r2SCAN+rVV10 gives ZnAu3GaSe4 (P2) a magnetic moment of 0.00 μB/atom.
r2SCAN+rVV10 gives CsCeSiSe4 (P2_12_12_1) (remark: the magnetic order is undecided) a largest atomic moment of 1.01 μB, a magnetisation of 0.05 T and a lead of parallel spins over the best other order of 0.0 meV per magnetic atom.
DFT-r2SCAN predicts that CaLaFe3O7 (P2_1) has a density of 4.54 g/cm³ and a cohesive energy of 5.70 eV/atom.
DFT-r2SCAN predicts that the (10-12) surface of Hf2TaC2N (P63/mmc) has a surface energy of 2.86 J/m2.
Experiment gives AgSbS2 (miargyrite, monoclinic, Cc) a band gap of 1.72 eV (powder, diffuse reflectance spectroscopy). DFT-HSE06 predicts that AgSbS2 (Pnma) has a theoretical least direct gap of 1.56 eV.
DFT-r2SCAN predicts that CsLiMgH4 (R3m) has a volume of 14.8 Å³/atom.
r2SCAN+U predicts that Na2Li4Mg2O5 (P42/mnm) has a density of 2.36 g/cm³.
r2SCAN+U+rVV10 gives Co2HfSnO6 (Ibca) a formation energy of -2.21 eV/atom.